DFT results

r²SCAN gives Nd2MgTiO6 (P21/c) a compression modulus of 166 GPa.
r²SCAN gives CuLa$_3$S$_7$Si (P6$_3$) a compression modulus of 66 GPa.
r²SCAN predicts that double perovskite Ba$_2$O$_6$SbY has a compression modulus of 144 GPa.
r²SCAN gives LiLuO$_2$ (I4$_1$/amd) a compression modulus of 112 GPa.
r²SCAN predicts that N$_2$NaRe (P6$_3$/mmc) has a compression modulus of 196 GPa.
r²SCAN+rVV10 gives HfSiO4 (I41/amd) a compression modulus of 243 GPa.
r²SCAN predicts that BaY2PtO5 (P4/mbm) has a compression modulus of 150 GPa.
r²SCAN gives Na$_2$O$_2$Pt (Immm) a compression modulus of 79 GPa.
r²SCAN gives Nd3AlTi3O12 (P1) a compression modulus of 186 GPa.
r²SCAN predicts that BaBeO$_5$Y$_2$ (I4/mcm) has a compression modulus of 158 GPa.
r²SCAN predicts that Nd2MgN2Se (P63/mmc) has a compression modulus of 101 GPa.
r²SCAN gives MgTiW3N6 (P1) a compression modulus of 280 GPa.
r²SCAN gives FHfN (Fdd2) a compression modulus of 172 GPa.
r²SCAN predicts that scandium oxyfluoride (ScOF) (Fddd) has a compression modulus of 165 GPa.
r²SCAN predicts that chalcopyrite BeCN$_2$ (I-42d) has a compression modulus of 332 GPa.
In the lab, Sm2Ti2O7 (Fd-3m) shows a bulk modulus of 185.4 GPa (pyrochlore, single crystal, single-crystal high-pressure XRD). r²SCAN predicts that samarium dititanate (Sm$_2$Ti$_2$O$_7$) (Fd-3m) has a compression modulus of 202 GPa.
r²SCAN gives ordered Zr$_{0.5}$Ti$_{0.5}$N (R-3m) a compression modulus of 270 GPa.
r²SCAN predicts that LiBeN (P4/nmm) has a compression modulus of 133 GPa.
r²SCAN predicts that LiN$_3$Si$_2$ (Cmc2$_1$) has a compression modulus of 169 GPa.
r²SCAN predicts that O$_7$Sn$_3$Tl$_2$ (P-1) has a compression modulus of 52 GPa.
r²SCAN predicts that MgS$_2$Sr (R-3m) has a compression modulus of 63 GPa.
r²SCAN gives Ga$_5$Ni$_4$Sn (P3m1) a compression modulus of 137 GPa.
In the lab, MgO (Fm-3m) shows a bulk modulus of 160 GPa (cubic). r²SCAN predicts that magnesium oxide (MgO) (Fm-3m) has a compression modulus of 167 GPa.
r²SCAN predicts that MgN$_2$Zr (I4$_1$/amd) has a compression modulus of 198 GPa.